At the hybrid DFT (HSE06) level, half-Heusler ScNiSb [#216] (+0.75% (001) biaxial strain) shows a theoretical band gap of 0.36 eV. As measured, unstrained ScNiSb (F-43m) has a band gap of 0.38 eV (Arrhenius fit of resistivity).

At the DFT (r2SCAN) level, WMoRhAl5 [P4/mmm] shows an incompressibility of 171 GPa.

At the DFT (LDA) level, antifluorite Li₂O (pressure: 2.5 GPa) shows a hole effective mass (harmonic mean over directions) of 1.335 m0.

According to GFN1-xTB (tight binding), InAl₂PAs₂ [#119] (under biaxial strain of +1.5% in the (001) plane, other dimensions fixed) has a strain energy per atom of 4.412 meV atom⁻¹ and a mean biaxial stress (tension positive) of 1.953 GPa.